DFT results

compound & symmetry & system & observed & method & remark & result \\
\hline
CN$_{2}$O$_{2}$Pr$_{2}$ & P-3m1 & -0.75% uniaxial strain along [11-20] & unstrained CN2O2Pr2 (P-3m1): a = 3.914, c = 8.332 Å (powder X-ray diffraction) & GGA-PBEsol & - & lattice constant a 3.854 Å; c-axis lattice parameter 8.235 Å; crystallographic density D$_{x}$ 5.575 g/cc; mean distance to the closest neighbouring atom 1.847 Å; minimum distance from Pr to its nearest neighbors 2.306 Å; maximum first-shell bond length around praseodymium 2.321 Å \\
ScBa2BiO6 & P4/mmm & - & - & LAK & doubtful: it includes the strain energy of another functional's geometry & formation energy -2.65 eV/atom \\
AuIn$_{2}$Sn$_{2}$ & C2/c & +3.6% uniaxial strain along [001] & - & GGA-PBE & - & V/N 26.3 Å³/atom \\
BInSb$_{2}$ & R3m & at 3 GPa & - & GGA-PBEsol & - & DOS within ~0.2 eV of E$_{F}$ 0.277 states/eV per atom; avg. Fermi velocity v$_{F}$ 5.570 10⁵ m/s \\